| formula | symmetry | system | lab value | functional | result |
|---|---|---|---|---|---|
| CdMnCl4 | - | sheet | - | PBE | largest spin moment on one atom 4.459 μB |
| HfMoN2 | P-6m2 | -4.5% biaxial strain in the (0001) plane | - | PBEsol | volume 11.5 Å³/atom |
| CrPSe4 | - | two-dimensional crystal | - | HSE06 | largest spin moment on one atom 3.118 μB |
| wurtzite indium arsenide | P63mc | - | - | PBE+D3 | energy relative to the P4/mmm structure -332.8 meV/atom |
| Na6CSe | P-6m2 | - | - | PBEsol | formation energy 0.15 eV/atom |
| WMoS4 | - | two-dimensional crystal, under an in-plane biaxial strain of +1.5% | - | PBEsol | mean distance to the nearest neighbour 2.403 Å; height between the outermost atoms 3.094 Å; shortest distance from S to its first shell of neighbours 2.400 Å; longest distance from S to its first shell of neighbours 2.410 Å |
| Pd3Pb2S2 | R-3m | +1% uniaxial strain along [11-20] | - | PET-MAD-S 1.6 (machine-learned potential) | volume 20.9 Å³/atom |
| La2ZnTiO6 | Fm-3m | - | La2ZnTiO6 (P21/c): band gap = 3.9 eV (powder, diffuse reflectance) | rVV10+U | theoretical band gap 2.87 eV |